Ti6N in P-31m
functional: the RPA on formation and cohesion (on r2SCAN's orbitals)
remark: from hcp Ti
ACFDT-RPA formation energy: -0.55 eV atom⁻¹

In2S2Te in Cc, #9
functional: r2SCAN+rVV10
net magnetic moment μ: 0.0 μB/atom

CdO60Ti24Zn11 in Imm2, #44
functional: DFT (r2SCAN)
density ρ: 3.81 g cm⁻³
energy relative to competing phases: 115 meV per atom
cohesive energy: 5.92 eV atom⁻¹

normal spinel Al2MgO4
functional: PBE0
net magnetic moment μ: 0.0 μB/atom

Au7CdAl2 in P21
functional: DFT (r2SCAN)
B_0: 115 GPa

orthorhombic BaSi2
functional: hybrid DFT (HSE06)
computed direct band gap: 1.41 eV
computed electronic band gap E_g with SOC included: 1.28 eV
experiment: band gap = 1.3 eV (orthorhombic, BaSi2 type, 300 K, indirect; one of two listed values); BaSi2 (Pnma): smallest direct gap = 1.39 eV (film, 500 nm, 295 K, direct absorption edge from photocurrent spectrum)

Y4Co4Ga in C2/m, temperature: 2400
functional: PET-OMat, by classical dynamics at 300 K
linear thermal expansivity at 300 K by molecular dynamics using a universal machine-learned force field: 11.7 ppm/°C

ordered Hf0.5Zr0.5Rh in Cmcm, #63
functional: DFT (r2SCAN)
ΔE_f: -0.9 eV atom⁻¹

Mo3NNi3 in Fd-3m, #227
functional: r2SCAN+rVV10
mean atomic volume: 12 Å³/atom

hollandite-type BaO12Ru6
functional: DFT (r2SCAN)
maximum atomic magnetic moment μ_max: 0.76 Bohr magnetons
saturation magnetization: 0.00 T
magnitude of the spin polarization at the Fermi level: 0.00 %

CaMgSb2 in Pnma, #62
functional: r2SCAN+rVV10
net magnetic moment μ: 0.0 μB/atom

Ca2HgSe3 in C2/c, #15
functional: r2SCAN+rVV10
ΔE_f: -1.5 eV atom⁻¹